Compound	Symmetry	System	expt.	Theory	Result
trigonal SrGe2Te3	P-3m1, trigonal	-	-	r2SCAN+rVV10	mean electron mass 0.21 m_e
cubic intermetallic GaPbBi2	Fm-3m, cubic	-	-	hybrid DFT (HSE06)	calculated band gap 0.0 eV
monoclinic intermetallic La2Cu2Au3	C2/m, monoclinic	at 3 GPa	-	DFT (r2SCAN)	longest distance from Cu to its first shell of neighbours 3.453 Å; change in volume -3.036 %
trigonal Zr3TiC2Sn2	P3m1, trigonal	-	-	PET-OMAD-S (machine-learned potential)	energy of formation -0.9 eV/atom
cubic LaB6 (lanthanum hexaboride)	Pm-3m, cubic	on the lattice of CaB6	unstrained LaB6 (CaB6 type, Pm-3m): bulk modulus = 164 GPa	DFT-PBEsol	bulk modulus 182 GPa
orthorhombic zinc lithium gallium selenide (Zn2LiGaSe4)	Amm2, orthorhombic	-	-	MACE-MPA-0 (machine-learned potential)	shear modulus (Hill average) 17.69 GPa; Young's modulus (Hill average) 46.31 GPa; Poisson's ratio (Hill average) 0.309; longitudinal speed of sound in a polycrystal 3.767 km/s; transverse speed of sound in a polycrystal 1.981 km/s; elastic Debye temperature 228.3 K
rhombohedral sodium beryllium zinc phosphide (NaBe2Zn2P3)	R3m, rhombohedral	R3m order with 50% unlike pairs	-	hybrid DFT (HSE06)	energy of formation -0.3 eV/atom
monoclinic intermetallic FePd8Cu2	C2/m, monoclinic	-	-	DFT (r2SCAN)	net moment 0.5 μB/atom
monoclinic Cu2SO3	P21/c, monoclinic	+1.6% biaxial strain in the (010) plane, other dimensions held	-	DFT (r2SCAN)	median energy of the optical transitions 6.267 eV; energy relative to the unstrained cell 2.408 meV/atom; mean in-plane stress, positive in tension 2.580 GPa
tetragonal intermetallic Zr4Ti4Ag3Hg	I4mm, tetragonal	-	-	r2SCAN+SOC	energy of formation -0.1 eV/atom
monoclinic NbSI2	C2, monoclinic	-	-	HSE06+D3	calculated smallest direct gap 1.416 eV
hexagonal molybdenum monophosphide	-	+1% biaxial strain in the (11-20) plane	unstrained MoP (P-6m2): band gap = 0 eV (a metal, no gap)	hybrid DFT (HSE06)	calculated band gap 0.0 eV